## Ta₃Ti₇C₈ (space group Pm, no. 6)
PBEsol results
energy of formation: -0.84 eV per atom

## Sc3Zr4Tc16Zn (space group P3m1)
PBEsol results
net moment: 0.00 μB per atom

## Sn₂NiFeTi₂ (space group P4̄m2, no. 115), (110)-oriented surface
r2SCAN results
surface energy: 1.70 J/m²

## Sn₅ZnNa₂ (space group C2, no. 5)
r2SCAN results
density: 5.16 g/cm³
cohesive energy: 2.66 eV/atom

## Rh₃Cr₆AlO₂₄ (space group R3, no. 146)
r2SCAN+U with independent particles and r2SCAN+U's gap, at long wavelengths results
long-wave birefringence by independent particles: 0.022
long-wave refractive index by independent particles: 2.84

## Cu2Be13Te14 (space group Pm)
r2SCAN+rVV10 results
volume: 22.1 Å³ per atom

## Ga₂ZnGeN₄ (space group Pmn2₁, no. 31), temperature: 300
Boltzmann equation in PET-MAD, on a structure that the potential relaxed and DFT didn't results
share of the lattice thermal conductivity that is tunnelling between modes at 300 K by the Boltzmann equation in a learned potential: 0.26 %
share of the heat-carrying phonons' scattering that is by four-phonon collisions at 300 K by the Boltzmann equation in a learned potential: 3.7 %
free path beyond which half of the heat is carried at 300 K by the Boltzmann equation in a learned potential: 541.0 nm
lattice thermal conductivity along a at 300 K by the Boltzmann equation in a learned potential: 87.34 W/(m K)
lattice thermal conductivity along b at 300 K by the Boltzmann equation in a learned potential: 92.33 W/(m K)
lattice thermal conductivity along c at 300 K by the Boltzmann equation in a learned potential: 97.69 W/(m K)

## Ti₃SrO₇ (space group P2₁/m, no. 11), wavelength: 193
HSE06 with independent particles results
absorption coefficient at 193 nm on HSE06's bands: 83.61 per μm
electronic permittivity by independent particles on HSE06's bands: 4.28
Abbe number on HSE06's bands: 27.4

## MgY₃As₃Te (space group I4̄3m, no. 217)
r2SCAN results
density: 5.30 g/cm³
energy above competing phases: 61 meV/atom
cohesive energy: 4.69 eV/atom

## FeAsO4 (space group Cmmm)
r2SCAN+U results
shear modulus: 117 GPa
Young's modulus: 297 GPa

## BeCuLiSiS₄ (space group I4̄, no. 82)
HSE06 results
theoretical least direct gap: 3.53 eV
density: 2.85 g/cm³
energy above competing phases: -1 meV/atom

## AlGaO₃ (space group P6₃/mmc, no. 194)
HSE06 results
theoretical band gap: 5.10 eV
experimental value: AlGaO3 (alloy, R-3c): band gap = 6.45 eV (film, XPS energy-loss onset)

## Mo₃FeS₄ (space group P1̄, no. 2)
HSE06 results
remark: without spin-orbit coupling
complexity factor of the holes in HSE06: 2.1
hole mass in HSE06, in the lightest direction: 0.97 mₑ
hole mass in HSE06, in the heaviest direction: 3.19 mₑ
least vertical distance from the holes' band to the next, near its edge, in HSE06: 0.06 eV
assured complexity factor of the holes in HSE06: 2.1
assured density-of-states mass of the holes in HSE06: 2.23 mₑ

## InCu (space group P6/mmm, no. 191)
r2SCAN+rVV10 results
spin polarisation of the current, negative for the minority spin: 0.00 %
root-mean-square Fermi velocity: 9.86 10⁵ m/s
lowest plasma frequency of any direction: 6.29 eV
resistivity times mean free path: 11.6 10⁻¹⁶ Ω m²
resistivity times mean free path, along the best axis: 10.2 10⁻¹⁶ Ω m²
resistivity times mean free path, along the worst axis: 12.5 10⁻¹⁶ Ω m²

## strontium titanate (space group R3̄c, no. 167), (101̄4)-oriented surface
r2SCAN results
ionization potential: 6.51 eV
experimental value: SrTiO3 (cubic perovskite, Pm-3m): ionisation energy = 7.5 eV ((001) face, photoelectron spectroscopy)

## Sm4MgRh (space group F-43m)
r2SCAN results
energy of formation: -0.40 eV per atom

## MgGeN2 (space group Pca21)
r2SCAN results
shear modulus: 90 GPa
Young's modulus: 229 GPa

## Nb₅C₄O (space group R3̄m, no. 166)
r2SCAN results
density: 7.74 g/cm³
energy above competing phases: 117 meV/atom
cohesive energy: 7.43 eV/atom
states at Fermi level: 0.47 per eV per atom

## Cu₃LaO₄ (space group Pm3̄n, no. 223), double counting: following, bands: r2scan, kelvin: 600
r2SCAN+DMFT at 600 K results
remark: with mostly assumed scattering
paramagnet's power factor at 600 K by DMFT: 0.0 μW/(cm K²)
paramagnet's electronic thermal conductivity at 600 K by DMFT: 10.7 W/(m K)

## NF₇C (space group Cm, no. 8)
r2SCAN+rVV10 results
theoretical band gap: 7.68 eV

## Nb6V3O11 (space group Cm)
r2SCAN+U results
theoretical least direct gap: 0.85 eV

## WTiCu₄Li₂Te₈ (space group I4̄m2, no. 119)
HSE06 results
theoretical band gap: 1.09 eV

## Lu₃GeS₂ (space group Immm, no. 71), (105)-oriented surface
r2SCAN results
work function: 2.85 eV

## Ga₆Au₆RhMg₄ (space group Im3̄m, no. 229)
PBEsol results
energy of formation: -0.45 eV per atom

## bismuth oxytelluride (space group I4/mmm, no. 139)
Meep, on r2SCAN+rVV10 with the gap of HSE06 results
wire-grid extinction ratio at 248 nm: 31.6 dB
wire-grid transmittance at 248 nm: 50 %

## stannite Cu2ZnSiTe4 (space group I-42m)
r2SCAN results
volume: 26.6 Å³ per atom

## Rh₄La₃CaO₁₄ (space group R3̄m, no. 166), (112̄0)-oriented surface
r2SCAN results
work function: 4.55 eV

## VSiO4 (space group Cmcm)
r2SCAN results
density: 3.73 g/cm³
energy above competing phases: 116 meV/atom
cohesive energy: 6.16 eV/atom

## La5Ir3 (space group P4/ncc)
r2SCAN results
spin polarisation of the current, negative for the minority spin: 0.00 %
lowest plasma frequency of any direction: 1.53 eV
highest plasma frequency of any direction: 2.10 eV
resistivity times mean free path: 35.0 10⁻¹⁶ Ω m²
resistivity times mean free path, along the best axis: 25.5 10⁻¹⁶ Ω m²
resistivity times mean free path, along the worst axis: 43.1 10⁻¹⁶ Ω m²

## La2Be3SiB4O14 (space group P1)
r2SCAN results
shear modulus: 102 GPa
Young's modulus: 250 GPa

## Cu₂K₄O₃ (space group C2/c, no. 15)
r2SCAN+U results
volume: 20.4 Å³ per atom

## CsNbWO6 (space group Cc)
r2SCAN results
shear modulus: 49 GPa
Young's modulus: 127 GPa